DFT results

compound & symmetry & system & observed & method & remark & result \\
\hline
SiGe & P63/mmc & - & - & LDA & - & volume 17.2 Å³ per atom \\
CoZr3O4F6 & Fm-3m & - & - & r²SCAN & - & net spin moment 0.00 μB per atom \\
InGaP2 & P3m1 & +5.4% shear strain between [1-100] and [11-20] & unstrained Ga0.5In0.5P (alloy, F-43m): band gap = 1.9 eV (298 K, direct, random alloy (disordered Ga/In)) & RPBE & - & theoretical lowest direct band-gap energy E_dir 0.315 eV \\
rhombohedral Ti8C5 & R-3m & - & - & SevenNet-l3i5 (machine-learned potential) & - & formation energy per atom -0.81 eV per atom \\
tetragonal Ta2Rh & I4/mcm & - & - & PET-OMAD-S (machine-learned potential) & - & K0 219 GPa \\
trigonal InGaAlP3 & P3m1 & - & - & MACE-MPA-0 (machine-learned potential) & - & K0 81 GPa \\
MnCo2B & Pnma & - & - & GGA-PBEsol & - & DOS within ~0.4 eV of EF 0.911 states/eV per atom; degree of spin polarisation around EF -9.34 %; largest local magnetic moment (spin contribution) 2.644 Bohr magnetons \\
trigonal CdHgTe2 & P3m1 & (0001) biaxial strain, ε = +1.5% & - & LDA & without LO-TO splitting & ω_max(Γ) 148 cm^-1 \\
rhombohedral Ti2Mo2C3 & R3m & (0001) biaxial strain, ε = -1% & - & GGA-PBE & - & volume 11.3 Å³ per atom \\
rhombohedral Ga5PAs4 & R3m & (0001) biaxial strain, ε = +0.5% & - & LDA & - & direction-averaged hole mass mh (harmonic mean) 0.076 m_0 \\
trigonal In6GaAlN8 & P3m1 & (0001) biaxial strain, ε = +1.5% & - & LDA & - & electron effective mass m* 0.06 m_0 \\
pyrite-type tin(IV) oxide & - & pressurized to 2 GPa & SnO2 (P42/mnm) at ambient pressure: band gap = 3.6 eV (0 K) & PBEsol+D3 & - & theoretical energy gap 0.53 eV \\
orthorhombic Li5PS4Cl2 & Amm2 & - & - & GLLB-SC & - & electron effective mass m* 1.21 m_0 \\
SrFePt & Imma & - & - & rSCAN & - & DOS within ~0.2 eV of EF 0.551 states/eV per atom; degree of spin polarisation around EF -54.07 %; largest local magnetic moment (spin contribution) 2.920 Bohr magnetons \\
orthorhombic RuPtCu2Al8 & C222 & biaxially strained by -2.25% in the (001) plane, cell otherwise fixed & - & PET-MAD-S 1.6 (machine-learned potential) & - & strain-induced change in total energy 13.23 meV per atom; mean in-plane stress (negative in compression) -6.549 GPa \\
rhombohedral TaNbC2 & R-3m & pressurized to 6 GPa & - & GGA-PBEsol & - & relative volume change -1.730 % \\
paraelectric lithium metaniobate & R-3c & - & volume = 10.29 Å³/atom (diffraction) & SevenNet-0 (machine-learned potential) & - & volume 11.2 Å³ per atom \\
trigonal Ge2Ga2S5 & P-3m1 & - & - & GGA-PBE & - & DOS within ~0.2 eV of EF 0.094 states/eV per atom \\
trigonal W4Se3Te5 & P3m1 & (0001) biaxial strain, ε = -0.8% & - & rev-vdW-DF2 & - & lattice strain perpendicular to the (0001) planes 0.371 % \\
hexagonal LaH2F & P6/mmm & uniaxial strain ∥ [11-20]: -3% & - & r²SCAN & - & volume 17.2 Å³ per atom \\
willemite-II Si3N4 & I-43d & - & - & PBE+D3(BJ) & doubtful & direction-averaged hole mass mh (harmonic mean) 1.353 m_0 \\
tetragonal LiMnAsO4 (lithium manganese arsenate) & I-4 & - & - & GGA-PBE & - & a-axis length 4.979 Å; c-axis lattice parameter 7.952 Å; density 3.383 g/cm3; ⟨dNN⟩ 1.819 Å \\
orthorhombic Ti2PdPt & Pmm2 & - & - & GGA-PBEsol & - & DOS within ~0.2 eV of EF 1.085 states/eV per atom; mean magnitude of the group velocity on the Fermi surface 3.157 10⁵ m/s \\
monoclinic Hf2NbGeO8 & C2/m & - & - & GGA-PBEsol & doubtful & DOS within ~0.4 eV of EF 0.172 states/eV per atom \\